Computed values

orthorhombic MgCd3Te4 (space group Pmm2, #25), I substitutional on Te (ITe) (next to 4 Cd), doped with 12.5% iodine; HSE06; theoretical largest spacing between adjacent energy levels near the Fermi level 1.708 eV; theoretical HOMO-LUMO gap 0.000 eV
antifluorite Mg2C, Y substitutional on Mg (YMg), 1 out of 32; LDA (remark: doubtful: the smearing may have much effect on the result); theoretical largest spacing between adjacent energy levels near the Fermi level 0.842 eV
monoclinic LiP (space group P21/c, #14); DD-PBE0; theoretical largest spacing between adjacent energy levels near the Fermi level 1.379 eV; theoretical HOMO-LUMO gap 1.379 eV
monoclinic Mg3SeTe2 (space group Cc, #9); r2SCAN; theoretical largest spacing between adjacent energy levels near the Fermi level 2.954 eV; theoretical HOMO-LUMO gap 2.954 eV
monoclinic Pb5ZnS5Te (space group Cm, #8), Cl substitutional on S (ClS) (site 1 of 5), 1 out of 10; PBEsol (remark: doubtful: it relaxed to a cell whose proportions differ from the given one's by over 8%); theoretical largest spacing between adjacent energy levels near the Fermi level 0.620 eV; theoretical HOMO-LUMO gap 0.000 eV
Ga6Al2As7Sb (space group Pmm2), neutral Ga vacancy (site 3 of 3), 32-atom cell; HSE06; theoretical largest spacing between adjacent energy levels near the Fermi level 0.764 eV; theoretical HOMO-LUMO gap 0.000 eV
tetragonal Na3WO4Cl (space group P4/nmm, #129); CAM-B3LYP; theoretical largest spacing between adjacent energy levels near the Fermi level 9.306 eV; theoretical HOMO-LUMO gap 9.306 eV
B5N3PAs (space group Imm2); r²SCAN+D3(BJ); theoretical largest spacing between adjacent energy levels near the Fermi level 0.690 eV; theoretical HOMO-LUMO gap 0.690 eV
beta-cristobalite SiO2 (space group I-42d, #122), Fe substitutional on Si (FeSi), 1 out of 8; r²SCAN+rVV10 (remark: doubtful); theoretical largest spacing between adjacent energy levels near the Fermi level 2.347 eV [experiment: undoped SiO2 (amorphous, fused silica): band gap 9.0 eV (298 K)]
Rb2TeAt6 (space group I4/m), neutral At-on-Te antisite, 36-atom cell; HSE06 (remark: doubtful); theoretical largest spacing between adjacent energy levels near the Fermi level 0.719 eV
monoclinic Pb10S9Se (space group C2/m, #12), neutral S vacancy (VS) (site 1 of 5), simulation box of 40 atoms; B3PW91; theoretical largest spacing between adjacent energy levels near the Fermi level 0.838 eV; theoretical HOMO-LUMO gap 0.838 eV
monoclinic MgHg4Te5 (space group Cm, #8), neutral Te vacancy (VTe) (site 2 of 5), simulation box of 30 atoms; HSE06; theoretical largest spacing between adjacent energy levels near the Fermi level 1.090 eV; theoretical HOMO-LUMO gap 1.090 eV
monoclinic Li2MnBr5 (space group Cm, #8), Ti substitutional on Mn (TiMn), 1 out of 4; RS-DDH (remark: doubtful: the moment doesn't fit the electron count, so bands are partly filled on this k-mesh); theoretical largest spacing between adjacent energy levels near the Fermi level 1.180 eV; theoretical HOMO-LUMO gap 0.000 eV; total spin magnetic moment of the cell 4 Bohr magnetons; maximum atom-resolved spin moment 4.342 Bohr magnetons
K2ScBiTe4 (space group P2/m), I substituting for Te (next to 2 Bi, 3 K and 1 Sc), 1 in 16; HSE06; theoretical largest spacing between adjacent energy levels near the Fermi level 1.969 eV; theoretical HOMO-LUMO gap 0.000 eV
monoclinic Sn4Ge4S3Se5 (space group Pm, #6), Sb substitutional on Se (SbSe) (site 4 of 5), 1 out of 10; r²SCAN+rVV10; theoretical largest spacing between adjacent energy levels near the Fermi level 0.711 eV; theoretical HOMO-LUMO gap 0.000 eV
monoclinic TlAlI4 (space group P21/c, #14), Se substitutional on I (SeI) (site 1 of 4), 1 out of 16; HSE06; theoretical largest spacing between adjacent energy levels near the Fermi level 2.994 eV; theoretical HOMO-LUMO gap 1.198 eV; total spin magnetic moment of the cell 1 Bohr magnetons; maximum atom-resolved spin moment 0.416 Bohr magnetons
tetragonal Rb2ReFCl5 (space group I4mm, #107); r²SCAN+D3(BJ); theoretical largest spacing between adjacent energy levels near the Fermi level 1.671 eV; theoretical HOMO-LUMO gap 1.671 eV
rhombohedral Sc4Al3N7 (space group R3m, #160), C substitutional on N (CN) (site 2 of 7), doped with 4.76% carbon; BEEF-vdW; theoretical largest spacing between adjacent energy levels near the Fermi level 0.373 eV; theoretical HOMO-LUMO gap 0.000 eV
trigonal HfPt2S3Se3 (space group P3m1, #156); HSE06+D3(BJ); theoretical largest spacing between adjacent energy levels near the Fermi level 0.797 eV; theoretical HOMO-LUMO gap 0.797 eV
monoclinic GeS2O8 (space group C2/m, #12), F substitutional on O (FO) (site 2 of 3), 1 out of 24; HSE06+D3(BJ) (remark: doubtful: it relaxed to a cell whose proportions differ from the given one's by over 8%); theoretical largest spacing between adjacent energy levels near the Fermi level 2.259 eV; theoretical HOMO-LUMO gap 1.763 eV; total spin magnetic moment of the cell 1 Bohr magnetons; maximum atom-resolved spin moment 0.282 Bohr magnetons
RbAuI4O12 (space group P1), neutral O vacancy (site 3 of 6), 36-atom cell; r2SCAN; theoretical largest spacing between adjacent energy levels near the Fermi level 1.857 eV; theoretical HOMO-LUMO gap 1.857 eV [experiment: undoped RbAuI4O12 (C2): band gap 2.5 eV]
monoclinic AgTl2CrCl6 (space group C2/m, #12), Cd substitutional on Tl (CdTl), 1 out of 8; HSE06; theoretical largest spacing between adjacent energy levels near the Fermi level 1.611 eV; theoretical HOMO-LUMO gap 0.070 eV; total spin magnetic moment of the cell 13 Bohr magnetons; maximum atom-resolved spin moment 3.300 Bohr magnetons
tetragonal Cu2ZnI4 (space group P-42m, #111), Hg substitutional on Zn (HgZn), 1 out of 4; HSE06; theoretical largest spacing between adjacent energy levels near the Fermi level 2.247 eV; theoretical HOMO-LUMO gap 2.247 eV [experiment: Cu2ZnI4 (I-42m): band gap 3.1 eV (film, optical absorption)]
CuCoSnS4 (space group Imma), Al substituting for Co, 1 in 4; r2SCAN; theoretical largest spacing between adjacent energy levels near the Fermi level 0.562 eV; theoretical HOMO-LUMO gap 0.562 eV
cubic NaBaCoH6 (space group F-43m, #216); PBEsol; theoretical largest spacing between adjacent energy levels near the Fermi level 1.828 eV; theoretical HOMO-LUMO gap 1.828 eV
tetragonal MgHgSn2P4 (space group I-4, #82); HSE06; theoretical largest spacing between adjacent energy levels near the Fermi level 1.320 eV; theoretical HOMO-LUMO gap 1.320 eV
Rb2KAg3Sb2 (space group R-3m), Na substituting for K, 1 in 4; HSE06; theoretical largest spacing between adjacent energy levels near the Fermi level 1.558 eV; theoretical HOMO-LUMO gap 1.558 eV
trigonal Hf3Zr2S9Se (space group P3m1, #156), neutral Zr vacancy (VZr) (site 2 of 2), simulation box of 45 atoms; r²SCAN0; theoretical largest spacing between adjacent energy levels near the Fermi level 2.114 eV; theoretical HOMO-LUMO gap 2.114 eV
stannite Cu2CdGeTe4; optB86b-vdW; theoretical largest spacing between adjacent energy levels near the Fermi level 0.292 eV; theoretical HOMO-LUMO gap 0.000 eV
Cd2ZnTe3 (space group C2), Bi substituting for Cd (site 1 of 3), 8.33% Bi; LDA; theoretical largest spacing between adjacent energy levels near the Fermi level 0.830 eV; theoretical HOMO-LUMO gap 0.000 eV
ilmenite-type ZnSnO3 (space group R-3), Sc substituting for Sn, 12.5% Sc; r²SCANh; theoretical largest spacing between adjacent energy levels near the Fermi level 2.920 eV; theoretical HOMO-LUMO gap 0.000 eV; total spin magnetic moment of the cell 1 Bohr magnetons; maximum atom-resolved spin moment 0.143 Bohr magnetons [experiment: undoped ZnSnO3 (R-3): band gap 3.7 eV (powder, optical absorption)]
paratellurite (TeO2); r²SCAN+D3(BJ); theoretical largest spacing between adjacent energy levels near the Fermi level 3.430 eV; theoretical HOMO-LUMO gap 3.430 eV [experiment: optical gap 3.75 eV (α)]